DFT results

## AlIn31O48 (space group R3, #146)
r2SCANh results
formation energy from the elements: -1.9 eV/atom

## Bi15Gd16SbO48 (space group R3, #146)
DFT-r2SCAN results
shear modulus of elasticity: 35 GPa
tensile modulus: 90 GPa

## ZnMg2O3 (space group Cmcm, #63)
DFT-HSE06 results
magnetization M: 0.0 μB per atom

## (0 1 0)-oriented wurtzite-derived Mg2PN3 surface
DFT-r2SCAN results
surface energy per unit area: 1.6 J/m²

## CdPb2O2I2 (space group C2/m, #12)
r2SCAN+rVV10 results
formation energy from the elements: -1.1 eV/atom

## Al8Cd7MgSb8Te8 (space group P1, #1)
HSEsol results
calculated band-gap energy (incl. SOC): 1.62 eV
density: 5.06 g/cc
formation energy ΔE_cp relative to the most competing phases: 20 meV/atom

## Co3Mg2O8 (space group C2/m, #12)
DFT-r2SCAN results
V/N: 10 Å³ per atom

## (11-20)-oriented GaMn3V2 surface (space group P-3m1, #164)
RPBE results
E_ad of H using RPBE: -0.74 eV
adsorption energy of OH calculated with the RPBE functional: -1.26 eV
H adsorption energy minus OH adsorption energy (RPBE): 0.52 eV

## In3NbTi4 (space group P4/mmm, #123)
DFT-r2SCAN results
B_0: 116 GPa

## Ta3Al2Si4 (space group C2), (130) surface
DFT-r2SCAN results
surface energy per unit area: 2.3 J/m²

## Sr3Ga3Ge2NbO14 (space group P321, #150)
DFT-HSE06 results
calculated E_g^dir: 5.28 eV
calculated band-gap energy (incl. SOC): 5.18 eV
density: 4.95 g/cc
formation energy ΔE_cp relative to the most competing phases: -8 meV/atom

## Mg3CdSe4 (space group P-43m), Tl on Mg's site
r2SCAN+rVV10, against HSE06's band edges results
donor energy level below the bottom of the conduction band: 1.08 eV
energy of the defect's acceptor level (E_VBM = 0): 2.43 eV
ionization energy of the deepest defect level, measured from the nearer band edge: 1.08 eV

## ZnHgS2 (space group R3m, #160)
DFT-r2SCAN results
magnetization M: 0.0 μB per atom

## HfNb5C6 (space group C2/m), interstitial He
DFT-r2SCAN results
single-atom helium binding energy in the host: -5.32 eV
relaxation volume of one He interstitial: 6.0 Å^3
change in total magnetization of the cell upon insertion of one He atom: 0.00 μB

## ScNiZn (space group Cmcm)
r2SCAN+rVV10 results
shear modulus of elasticity: 54 GPa
tensile modulus: 141 GPa

## calcium titanium trioxide (CaTiO3) (space group R-3, #148)
r2SCAN+U results
formation energy from the elements: -3.4 eV/atom
experimental value: CaTiO3 (Pnma): formation enthalpy = -1661 kJ/mol, or -3.442 eV/atom (298 K, Kubaschewski's thermochemical tables)